Computed values

At the AM05 level, PbAg7P3S12 (P21/c) shows a volume of 21.3 Å³/atom. When it is measured, the volume is 21.37 Å³/atom (293 K, diffraction).

According to PBE0, C-type Lu2O3 has an elastic constant C33 of 245 GPa, an elastic constant C44 of 83.7 GPa and an elastic constant C66 of 83.7 GPa.